Computed values

orthorhombic diphosphorus pentaselenide (#43) by PBE -> theoretical lowest direct band-gap energy E_dir 0.672 eV
tetragonal lead zirconate titanate 50/50 (#123) by PBE -> theoretical lowest direct band-gap energy E_dir 1.654 eV
orthorhombic ordered W0.25Mo0.75S2 (#25) by PBE+D3(BJ) -> theoretical lowest direct band-gap energy E_dir 1.416 eV
trigonal ordered Ge0.25Si0.75O2 (#143) by PBE+D3(BJ) -> theoretical lowest direct band-gap energy E_dir 4.768 eV
monoclinic WMoS2Se2 (#6) by r2SCAN -> theoretical lowest direct band-gap energy E_dir 1.257 eV [expt.: WMoS2Se2 (alloy, P63/mmc): optical gap 1.74 eV (nanostructure, UV-Vis absorbance)]
tetragonal ordered Mg0.5Hg0.5Cl2 (#115) by GW (G0W0@PBE) -> theoretical lowest direct band-gap energy E_dir 4.283 eV
Al2InGaO6 (P-3m1), +2.25% uniaxial strain along [0001] by PBE0@PBE -> theoretical lowest direct band-gap energy E_dir 5.356 eV
WSSe, sheet, -0.75% equibiaxial in-plane strain by HSE06 -> theoretical lowest direct band-gap energy E_dir 2.480 eV
rhombohedral ordered CdSe0.5Te0.5 (#160) by r2SCAN0+SOC -> theoretical lowest direct band-gap energy E_dir 1.582 eV
tetragonal Li2PdH4 (#139) by HSE06 -> theoretical lowest direct band-gap energy E_dir 3.224 eV
hexagonal CdZn2O3 (#186), uniaxial strain ∥ [0001]: +1.6% by PBEsol (remark: doubtful: the gap is so narrow that the bands may be crossed or inverted) -> theoretical lowest direct band-gap energy E_dir 0.052 eV
hexagonal ordered Ge0.5Si0.5O2 (#173) by r2SCANh -> theoretical lowest direct band-gap energy E_dir 5.950 eV